cubic Dy3Ga5O12 (Ia-3d, #230) was studied in revPBE, where its electronic permittivity equals 4.18. Within B3LYP, cubic BaSnO3 is found to have an electronic permittivity of 4.18. Experiment gives it an electronic permittivity of 3.39 (single crystal, 298 K, melt-grown, ellipsometry). Within revPBE, 2H-MoSe2 (remark: it relaxed far from the starting structure) is found to have an electronic permittivity of 8.56. When it is measured, the electronic permittivity is 17.1 (2H, in the basal plane, infrared reflectivity). NaClO3 (P213) was studied in RPBE, where its electronic permittivity equals 2.19. Experimentally, NaClO3 (P213) has an electronic permittivity of 2.26 (square of refractive index, labelled sodium D line). monoclinic Ba(N3)2 (P21/m, #11) was studied in PBE, where its electronic permittivity equals 2.99. Within BLYP, weissbergite (TlSbS2) (P-1, #2) is found to have an electronic permittivity of 6.61. As measured, it has an electronic permittivity of 10.732 (300 K, refractive index dispersion). orthorhombic TbMnO3 (at the r2SCAN+U geometry) was studied in HSE06 (remark: on the structure from r²SCAN+U), where its electronic permittivity equals 4.96. As measured, TbMnO3 (Pnma) has an electronic permittivity of 5.07 (orthorhombic distorted perovskite, single crystal, along a, infrared reflectivity). Within revPBE, orthorhombic SnS (Pnma, #62) is found to have an electronic permittivity of 10.7. In experiments on SnS (Pnma), the electronic permittivity is 19 (single crystal, along b, 300 K, oscillator fit to polarised far-infrared reflectivity).